PET-OMAD-S (machine-learned potential) run on Ga5Al2N7 [Imm2], Imm2 order with 43% unlike pairs finished: heat of formation = -0.85 eV atom⁻¹
MACE-MPA-0 (machine-learned potential) run on monoclinic La2YCu3O6 [C2/m] finished: frequency of the lowest Γ-point optical mode (negative values denote imaginary frequencies) = 52.23 cm⁻¹
MS-B86bl run on tetragonal CoNi12Ag3 [P4/mmm] finished: theoretical electronic band gap = 0.00 eV
DFT-r2SCAN run on orthorhombic BiPb2NbO6 [Amm2] finished: reciprocal of the direction-averaged inverse hole effective mass = 0.654 m₀
SOGGA11 run on orthorhombic TaV3Ge8 [Immm] finished: theoretical electronic band gap = 0.00 eV
GW (G0W0@PBE) run on tetragonal GeSi7 [P-4m2] finished: theoretical minimum direct band gap = 1.170 eV
DFT-PBEsol run on Cu3BrI2 [Imm2] (remark: doubtful) finished: εs = 8.1
DFT-r2SCAN run on cubic PtSbS [P2_13], P = 2 GPa finished: volume = 19.9 A^3/atom
OFR2 run on monoclinic Au2CdTe2 [P2_1/m], at the lattice parameters of In2CdTe2 finished: average DOS within approximately ±0.2 eV of the Fermi level = 0.696 states/eV per atom
DFT-PBEsol run on trigonal MgCu7S5Se3 [P3m1], biaxially strained by +1.5% in the (0001) plane finished: average DOS within approximately ±0.4 eV of the Fermi level = 0.756 states/eV per atom, total energy per atom referenced to zero strain = 2.269 meV per atom, mean in-plane stress σ∥ (positive = tensile) = 1.429 GPa
DFT (LDA) run on CBrF3 [Cmc21] (remark: doubtful: it includes the strain energy of another functional's geometry) finished: heat of formation = -1.53 eV atom⁻¹
PET-OMat-S+D3(BJ) (machine-learned potential) run on rhombohedral RbK2Cu3P2 [R-3m] finished: volume = 22.6 A^3/atom
rev-vdW-DF2 run on trigonal Zr3S3Se2Te [P3m1] finished: average DOS within approximately ±0.2 eV of the Fermi level = 0.217 states/eV per atom
DFT-HSE06 run on orthorhombic Ag5Al [Cmmm], at the lattice parameters of Pt5Al finished: theoretical electronic band gap = 0.00 eV
DFT-PBEsol run on trigonal CaYLi2Ga2 [P-3m1] finished: theoretical electronic band gap = 0.00 eV
DFT-PBEsol run on hexagonal Ag3Sn [P6_3/mmc] finished: volume = 18.0 A^3/atom [expt.: Ag3Sn (Pmmn): volume 18.49 Å³/atom (diffraction)]
r²SCAN+D3(BJ) run on trigonal VMo3Se7Te [P3m1] finished: volume = 20.9 A^3/atom
DFT-r2SCAN run on rhombohedral Ti3Nb3Pt2 [R32] finished: heat of formation = -0.64 eV atom⁻¹
optB88-vdW run on LaScAl2O6 [P-3m1], +1% uniaxial strain along [11-20] finished: total energy per atom referenced to zero strain = 0.442 meV per atom, longitudinal stress in uniaxial tension (+) or compression (−) = 1.170 GPa
DFT-r2SCAN run on cubic CsCoO2 [Fd-3m] finished: average DOS within approximately ±0.2 eV of the Fermi level = 0.262 states/eV per atom, degree of spin polarisation around EF = -98.41 %, maximum local spin moment = 2.908 μB [expt.: CsCoO2 (Cmce): ordered moment 2.628 μB (for Co, 300 K, neutron powder diffraction)]
DFT-PBEsol run on KH2OCl [Pmma] finished: theoretical minimum direct band gap = 5.118 eV
B3PW91 run on tetragonal CsNaZn2P2 [P4mm] finished: theoretical minimum direct band gap = 1.685 eV
DFT-r2SCAN run on tetragonal In2CS [I-42d], uniaxial ε_[110] = +4.5%, ε⊥ = 0 finished: reciprocal of the direction-averaged inverse hole effective mass = 0.180 m₀, median optical transition energy = 4.634 eV, total energy per atom referenced to zero strain = 17.17 meV per atom, longitudinal stress in uniaxial tension (+) or compression (−) = 5.760 GPa
DFT-r2SCAN run on tetragonal In2Cu2BiSb [P-4m2], P = 2 GPa finished: lattice parameter a = 4.565 angstrom, unit-cell parameter c = 6.428 angstrom, ρ = 8.522 g cm⁻³, avg. NN distance rNN = 2.775 angstrom, shortest In–neighbor distance in the first coordination shell = 2.742 angstrom, maximum distance from In to its first-shell neighbors = 3.228 angstrom
AM05 run on triclinic Mg3ZnIn2P2N8 [P1] (remark: doubtful) finished: reciprocal of the direction-averaged inverse hole effective mass = 1.306 m₀
DFT (LDA) run on hexagonal NiWAs2 [P6_3/mmc], at the lattice parameters of NiWP2 finished: average DOS within approximately ±0.2 eV of the Fermi level = 0.239 states/eV per atom
DFT-PBEsol run on hexagonal TaTi2 [P6_3/mmc] finished: average DOS within approximately ±0.4 eV of the Fermi level = 1.674 states/eV per atom
HSE06+D3(BJ) run on hexagonal WNb3Se8 [P-6m2] finished: average DOS within approximately ±0.4 eV of the Fermi level = 0.444 states/eV per atom
RPA@PBEsol run on Fe5Co [P2/m] (remark: doubtful: it includes the strain energy of another functional's geometry) finished: heat of formation = -0.03 eV atom⁻¹
GW (G0W0@PBE) run on tetragonal Ga3Al2As5 [I-4m2] (remark: doubtful: the k-mesh, or the interpolation on it, may be too coarse) finished: theoretical electronic band gap = 1.80 eV [expt.: Al0.40Ga0.60As (alloy, F-43m): band gap 1.92 eV (film, 296 K, band-edge photoluminescence peak energy, composition by AES)]
r²SCAN+rVV10 run on MgSnSi2O6 [R-3], R3 order with 75% unlike pairs finished: ρ = 3.945 g cm⁻³, avg. NN distance rNN = 1.830 angstrom, lattice parameter a = 4.742 angstrom, unit-cell parameter c = 38.28 angstrom
RS-DDH run on trigonal Cs6OSe2 [P-3m1] finished: theoretical electronic band gap = 3.31 eV